Li2BaCaP2 (space group P-3m1)
functional: r²SCAN
calculated widest DOS gap near the Fermi level E_F: 1.061 eV
calculated gap between the highest occupied and lowest unoccupied levels: 1.061 eV

ZrTiGe2O8 (space group Cm)
functional: HSE
calculated widest DOS gap near the Fermi level E_F: 4.695 eV
calculated gap between the highest occupied and lowest unoccupied levels: 4.695 eV

Mg3Zn3Se4Te2 (space group P3m1), Sb_Te (site 1 of 2), 1 in every 6 substituted
functional: r2SCAN+D4
remark: doubtful: the moment doesn't fit the electron count, so bands are partly filled on this k-mesh
calculated widest DOS gap near the Fermi level E_F: 0.912 eV
calculated gap between the highest occupied and lowest unoccupied levels: 0.000 eV

NaICl2 (space group R-3m), Te_I, 1 in every 7 substituted
functional: TASK
remark: doubtful
calculated widest DOS gap near the Fermi level E_F: 0.876 eV

Pb2AlTaO6 (space group Fm-3m), Sc_Al, 1 in every 4 substituted
functional: HSE
remark: doubtful
calculated widest DOS gap near the Fermi level E_F: 3.903 eV
calculated gap between the highest occupied and lowest unoccupied levels: 3.903 eV

Ti3SnO8 (space group P2), N_O (site 2 of 4), 1 in every 32 substituted
functional: RS-DDH
calculated widest DOS gap near the Fermi level E_F: 2.640 eV
calculated gap between the highest occupied and lowest unoccupied levels: 2.640 eV
total magnetization of the cell: 1 μB
largest on-site spin moment: 0.671 μB

beryllia (BeO) (space group P6_3/m), neutral V_Be, 36-atom supercell
functional: r²SCAN
calculated widest DOS gap near the Fermi level E_F: 5.888 eV
calculated gap between the highest occupied and lowest unoccupied levels: 0.000 eV
measured: undoped BeO (P63mc): band gap 10.6 eV

Ga3Al4As7 (space group Cm)
functional: r2SCAN+D3(BJ)-ATM
calculated widest DOS gap near the Fermi level E_F: 1.754 eV
calculated gap between the highest occupied and lowest unoccupied levels: 1.754 eV

Hf2S3Se (space group Pm), neutral Se_i, 24-atom supercell
functional: r2SCAN+D3(BJ)
calculated widest DOS gap near the Fermi level E_F: 1.020 eV
calculated gap between the highest occupied and lowest unoccupied levels: 1.020 eV

LiFeO3 (space group P1), neutral Fe vacancy (site 2 of 2), 30-atom cell
functional: HSE
remark: not the ground state; doubtful
calculated widest DOS gap near the Fermi level E_F: 1.739 eV
calculated gap between the highest occupied and lowest unoccupied levels: 1.739 eV
total magnetization of the cell: 10 μB
largest on-site spin moment: 2.460 μB

PZO (PbZrO3) (space group P2_1/c), neutral O_i, 40-atom supercell
functional: HISS
calculated widest DOS gap near the Fermi level E_F: 3.236 eV
calculated gap between the highest occupied and lowest unoccupied levels: 3.236 eV

SrSc2Te4 (space group P2_1/m), Bi_Te (next to 3 Sc), 1 in every 16 substituted
functional: HSE
calculated widest DOS gap near the Fermi level E_F: 0.221 eV
calculated gap between the highest occupied and lowest unoccupied levels: 0.000 eV

chalcopyrite-type CuPN2, Mo_P, 6.25% Mo doping
functional: SOGGA11-X
calculated widest DOS gap near the Fermi level E_F: 3.836 eV
calculated gap between the highest occupied and lowest unoccupied levels: 3.836 eV
total magnetization of the cell: 1 μB

GaAl3AsSb3 (space group P3m1), neutral Sb-on-As antisite, 32-atom cell
functional: B1WC
calculated widest DOS gap near the Fermi level E_F: 0.513 eV
calculated gap between the highest occupied and lowest unoccupied levels: 0.513 eV

K2SrCd2O4 (space group C2/m), neutral O_i, 27-atom supercell
functional: DD-r2SCANH
calculated widest DOS gap near the Fermi level E_F: 3.780 eV
calculated gap between the highest occupied and lowest unoccupied levels: 3.780 eV

Zn2SSe (space group Cm)
functional: MS-PBEl
calculated widest DOS gap near the Fermi level E_F: 2.024 eV
calculated gap between the highest occupied and lowest unoccupied levels: 2.024 eV

Cd2Zn2SSe3 (space group R3m), Br_Se (next to 4 Zn), 1 in every 12 substituted
functional: PBEsol+D3(BJ)
calculated widest DOS gap near the Fermi level E_F: 0.514 eV
calculated gap between the highest occupied and lowest unoccupied levels: 0.000 eV

NaGeSbO5 (space group C2/c), S substituting for O (site 2 of 3), 1 in 20
functional: HSE
calculated widest DOS gap near the Fermi level E_F: 3.167 eV
calculated gap between the highest occupied and lowest unoccupied levels: 3.167 eV

AgZn2InS4 (space group I-42m)
functional: evGW0@PBEsol
calculated widest DOS gap near the Fermi level E_F: 1.862 eV
calculated gap between the highest occupied and lowest unoccupied levels: 1.862 eV
measured: Ag0.5In0.5ZnS2 (alloy): optical gap 1.95 eV (solid solution of ZnS and AgInS2)

calcium tungsten oxide (CaWO4) (space group C2/c), Sb_W, 1 in every 4 substituted
functional: WC
calculated widest DOS gap near the Fermi level E_F: 3.761 eV
calculated gap between the highest occupied and lowest unoccupied levels: 0.000 eV

wurtzite-stannite copper cadmium germanium sulfide (space group Pmn2_1), Au_Cd, 1 in every 4 substituted
functional: HSE
calculated widest DOS gap near the Fermi level E_F: 1.572 eV
calculated gap between the highest occupied and lowest unoccupied levels: 0.000 eV
measured: undoped Cu2CdGeS4 (orthorhombic wurtzite-like, Pmn21): band gap 2.05 eV (quoted from earlier experiment)

stannite Cu2ZnGeSe4 (space group I-42m)
functional: PBE0
remark: doubtful
calculated widest DOS gap near the Fermi level E_F: 1.473 eV
measured: Cu2ZnGeSe4 (phase not stated): band gap 1.6 eV (direct)

B1 zinc(II) oxide, Ru_Zn, 1 in every 27 substituted
functional: LDA
calculated widest DOS gap near the Fermi level E_F: 1.022 eV
calculated gap between the highest occupied and lowest unoccupied levels: 0.000 eV
measured: undoped ZnO (wurtzite, P63mc): band gap 3.2 eV

MgCd3Se2Te2 (space group Cmm2), Bi_Te, 1 in every 8 substituted
functional: HSE
remark: doubtful
calculated widest DOS gap near the Fermi level E_F: 0.652 eV

Ca4LaB3O10 (space group Cm), Cl_O (site 2 of 6), 1 in every 20 substituted
functional: HSE
calculated widest DOS gap near the Fermi level E_F: 2.741 eV
calculated gap between the highest occupied and lowest unoccupied levels: 2.346 eV
total magnetization of the cell: 1 μB
largest on-site spin moment: 0.114 μB

nickel(II) chloride (NiCl2) (space group P6_3mc), Al_Ni, 1 in every 18 substituted
functional: MN15
remark: doubtful
calculated widest DOS gap near the Fermi level E_F: 2.174 eV
calculated gap between the highest occupied and lowest unoccupied levels: 2.174 eV
measured: undoped NiCl2 (phase not stated): band gap 4.7 eV (charge-transfer gap)

Ga5Al2As5Sb2 (space group P1), Hg substituting for Ga (site 1 of 5), 1 in 10
functional: r2SCAN+SOC
calculated widest DOS gap near the Fermi level E_F: 0.558 eV
calculated gap between the highest occupied and lowest unoccupied levels: 0.000 eV

Na4NiTeO6 (space group P-1), neutral V_O (site 3 of 6), 48-atom supercell
functional: HSE
calculated widest DOS gap near the Fermi level E_F: 3.168 eV
calculated gap between the highest occupied and lowest unoccupied levels: 3.168 eV
total magnetization of the cell: 8 μB
largest on-site spin moment: 1.736 μB

Mg2RhBiO6 (space group R3), Co_Rh, 1 in every 4 substituted
functional: r2SCANh
remark: doubtful
calculated widest DOS gap near the Fermi level E_F: 1.356 eV

Cd5Zn2Se7 (space group Cm), As substituting for Se (site 1 of 7), 1 in 21
functional: HSE
calculated widest DOS gap near the Fermi level E_F: 1.115 eV
calculated gap between the highest occupied and lowest unoccupied levels: 0.000 eV

Ge2SiN4 (space group I-42d)
functional: HSE
calculated widest DOS gap near the Fermi level E_F: 4.213 eV
calculated gap between the highest occupied and lowest unoccupied levels: 4.213 eV

W4STe7 (space group Cm), Bi_Te (site 2 of 7), 1 in every 14 substituted
functional: rev-vdW-DF2
calculated widest DOS gap near the Fermi level E_F: 0.498 eV
calculated gap between the highest occupied and lowest unoccupied levels: 0.000 eV